{"formula": "RuMgP", "sg": "No. 62", "xc": "r²SCAN", "heat of formation [eV/atom]": -0.69}
{"formula": "CuPrS2", "sg": "No. 14", "xc": "r²SCAN", "heat of formation [eV/atom]": -1.60}
{"formula": "Pr2SeS2", "sg": "No. 62", "xc": "HSE06+D3", "heat of formation [eV/atom]": -2.37}
{"formula": "Al3Au2AgY6O15", "sg": "No. 189", "xc": "r²SCAN", "heat of formation [eV/atom]": -3.05}
{"formula": "L10 AgSbTe2", "experimental value": "AgSbTe2 (Fm-3m): formation enthalpy = -44.5 kJ/mol (298 K, EMF)", "xc": "r²SCAN+rVV10", "heat of formation [eV/atom]": -0.04}
{"formula": "In7Sc2K7O16", "sg": "No. 160", "xc": "r²SCAN", "heat of formation [eV/atom]": -2.03}
{"formula": "AlScBeO4", "sg": "No. 62", "xc": "r²SCAN", "heat of formation [eV/atom]": -3.28}
{"formula": "Mg9Ge2S8", "sg": "No. 160", "xc": "r²SCAN", "heat of formation [eV/atom]": -1.37}
{"formula": "MgLuGd3Si3O13", "sg": "No. 173", "xc": "HSE", "heat of formation [eV/atom]": -3.29}
{"formula": "ScSb", "sg": "P63/mmc", "experimental value": "ScSb (Fm-3m): formation enthalpy = -224 kJ/mol (298 K, direct synthesis calorimetry)", "xc": "r²SCAN+rVV10", "heat of formation [eV/atom]": -1.12}
{"formula": "SnPd2Ho", "sg": "No. 225", "xc": "r²SCAN", "heat of formation [eV/atom]": -0.92}
{"formula": "Th2CN", "sg": "R-3m", "xc": "HSE", "heat of formation [eV/atom]": -1.04}
{"formula": "CsCl-type RuSi", "sg": "Pm-3m", "experimental value": "RuSi (phase not stated): formation enthalpy = -0.347 eV/atom (298 K)", "xc": "GGA-PBEsol", "heat of formation [eV/atom]": -0.72}
{"formula": "BiY3O6", "sg": "No. 206", "xc": "GGA-PBEsol", "heat of formation [eV/atom]": -3.04}
{"formula": "MoWO6", "sg": "No. 31", "xc": "r²SCAN+rVV10", "heat of formation [eV/atom]": -2.16}
{"formula": "ZnBaSi", "sg": "No. 187", "xc": "r²SCAN", "heat of formation [eV/atom]": -0.47}
{"formula": "PdNi2", "sg": "No. 227", "xc": "r²SCAN", "heat of formation [eV/atom]": 0.07}
{"formula": "K7AsS2", "sg": "No. 139", "xc": "HSE06+D3", "heat of formation [eV/atom]": -0.93}
{"formula": "cubic Laves phase Fe2Zr", "experimental value": "formation enthalpy = -75 kJ/mol (298.15 K, value recommended from a review of earlier thermodynamic measurements)", "xc": "r²SCAN", "heat of formation [eV/atom]": -0.20}
{"formula": "V2Mg3O8", "sg": "No. 166", "xc": "HSE", "heat of formation [eV/atom]": -2.66}
{"formula": "CuK4Cl5", "sg": "No. 12", "xc": "r²SCAN", "heat of formation [eV/atom]": -1.88}
{"formula": "Yb3AsN", "sg": "Pm-3m", "xc": "r²SCAN", "heat of formation [eV/atom]": -1.29}
{"formula": "TaNiNdCaO6", "sg": "No. 2", "xc": "r²SCAN+U", "heat of formation [eV/atom]": -3.09}
{"formula": "Pt17Co12", "sg": "No. 217", "xc": "r²SCAN", "heat of formation [eV/atom]": -0.08}
{"formula": "NiAcC2", "sg": "No. 26", "xc": "r²SCAN", "heat of formation [eV/atom]": -0.23}
{"formula": "MoNbO4", "sg": "No. 2", "xc": "r²SCAN", "heat of formation [eV/atom]": -2.46}
{"formula": "SnAsBr", "sg": "I41/a", "xc": "r²SCAN+rVV10", "heat of formation [eV/atom]": -0.35}
{"formula": "Sr3Th2Sn2As6", "sg": "R-3m", "xc": "r²SCAN+rVV10", "heat of formation [eV/atom]": -1.24}
{"formula": "LaCo4Si3P9", "sg": "R3", "xc": "r²SCAN+rVV10", "heat of formation [eV/atom]": -0.62}
{"formula": "Sr4Ba3Ge13", "sg": "No. 143", "xc": "r²SCAN", "heat of formation [eV/atom]": -0.56}
{"formula": "Cu27Mn4Ta", "sg": "No. 160", "xc": "r²SCAN", "heat of formation [eV/atom]": 0.08}
{"formula": "Sc8CsSi2Te8", "sg": "No. 10", "xc": "r²SCAN+rVV10", "heat of formation [eV/atom]": -1.29}